| Formula | Space group | Case | Functional | Remark | Result | experimental value |
|---|---|---|---|---|---|---|
| Li2KBN2 | I4/mmm, no. 139 | - | HSEsol | - | theoretical smallest direct gap 4.854 eV | - |
| ZnSiN2 | I-42d | -1% biaxial strain in the (110) plane | HISS | - | theoretical smallest direct gap 5.449 eV; elastic strain energy 3.091 meV/atom; average of the two in-plane principal stresses (tension taken as positive) -4.957 GPa | - |
| LiVCoAl intermetallic | F-43m, no. 216 | +2.4% biaxial strain in the (001) plane, other dimensions held | vdW-DF-cx | - | theoretical smallest direct gap 0.784 eV | - |
| In3GaAl2P6 (indium gallium aluminum phosphide) | Pmm2, no. 25 | - | DFT (LDA) | - | theoretical smallest direct gap 1.413 eV | - |
| ordered K0.5Na0.5AuTe | Amm2, no. 38 | on the lattice of KNaAu2Se2 | GW (G0W0@HSE06) | - | theoretical smallest direct gap 2.745 eV | - |
| alpha-quartz silica | - | +2.25% shear strain between [1-100] and [0001] | hybrid DFT (HSE06) | - | theoretical smallest direct gap 7.985 eV; elastic strain energy 1.131 meV/atom; shear stress component 1.315 GPa | unstrained SiO2 (P42/mnm): optical gap 8.75 eV (single crystal, 290 K, optical absorption threshold) |
| Cd4ZnS5 | R3m | - | r2SCAN+D4 | - | theoretical smallest direct gap 1.619 eV | - |
| GaAl2N3 (gallium aluminum nitride) | I-4m2, no. 119 | -3% biaxial strain in the (001) plane | HSE06@PBE | - | theoretical smallest direct gap 4.728 eV | GaAl2N3 (alloy, P63mc): band gap 4.87 eV (film, optical transmittance and reflectance) |
| In4AlAsBi4 | R3m | - | r2SCANh+SOC | doubtful: the gap is so narrow that the bands may be crossed or inverted | theoretical smallest direct gap 0.207 eV | - |
| Rb2SeCl6 | Fm-3m, no. 225 | on the lattice of Rb2SnCl6 | TM | - | theoretical smallest direct gap 2.692 eV | - |
| AlCuSTe | Cc, no. 9 | +1% biaxial strain in the (001) plane | CAM-B3LYP+SOC | - | theoretical smallest direct gap 5.097 eV | - |
| LaRa2SbO6 | R-3, no. 148 | on the lattice of Ra2LaBiO6 | B1WC | - | theoretical smallest direct gap 4.797 eV | - |
| zirconium germanate (ZrGeO4) | Cmmm, no. 65 | +1.5% biaxial strain in the (001) plane | r2SCANh | - | theoretical smallest direct gap 2.846 eV | - |
| selenium (Se) | C2/m, no. 12 | - | DD-PBE0 | - | theoretical smallest direct gap 1.520 eV | Se (P3221): smallest direct gap 1.95 eV (at an unstated temperature) |
| ordered Sr0.25Ca0.75O | Pm-3m, no. 221 | +2% biaxial strain in the (001) plane | RS-DDH | - | theoretical smallest direct gap 5.892 eV | - |
| MgLaCuP2 (magnesium lanthanum copper phosphide) | P3m1, no. 156 | -2.4% biaxial strain in the (11-20) plane, other dimensions held | r2SCANh+SOC | - | theoretical smallest direct gap 1.861 eV; elastic strain energy 15.38 meV/atom; average of the two in-plane principal stresses (tension taken as positive) -5.264 GPa | - |
| LaHBrI | R3m | - | r2SCAN0 | - | theoretical smallest direct gap 5.522 eV | - |
| magnesium orthogermanate (Mg2GeO4) | Imma, no. 74 | - | B3PW91 | - | theoretical smallest direct gap 5.195 eV | Mg2GeO4 (spinel, Fd-3m): optical gap 5.1 eV (film, spectroscopic ellipsometry) |
| BaMg2O3 (barium magnesium oxide) | Immm, no. 71 | at 12 GPa | r2SCAN+D3(BJ) | - | theoretical smallest direct gap 4.130 eV | - |
| MgK2GeSe4 | I-42m, no. 121 | +1.2% biaxial strain in the (110) plane | LMBJ | - | theoretical smallest direct gap 2.785 eV | - |
| Ba2LaTaO6 (barium lanthanum tantalum oxide) | R-3, no. 148 | -3% biaxial strain in the (0001) plane, other dimensions held | hybrid DFT (HSE06) | - | theoretical smallest direct gap 5.089 eV | - |
| In2Ti2O7 (indium titanium oxide) | C2/m, no. 12 | -3% biaxial strain in the (001) plane, other dimensions held | CAM-B3LYP+SOC | - | theoretical smallest direct gap 8.283 eV; elastic strain energy 29.41 meV/atom; average of the two in-plane principal stresses (tension taken as positive) -12.20 GPa | - |
| Sn3Ge2S10 | P-3m1 | - | r2SCAN+rVV10 | - | theoretical smallest direct gap 1.332 eV | - |
| BaSb2Al2O7 | R32, no. 155 | -1.2% uniaxial strain along [11-20] | hybrid DFT (HSE06) | - | theoretical smallest direct gap 4.696 eV | - |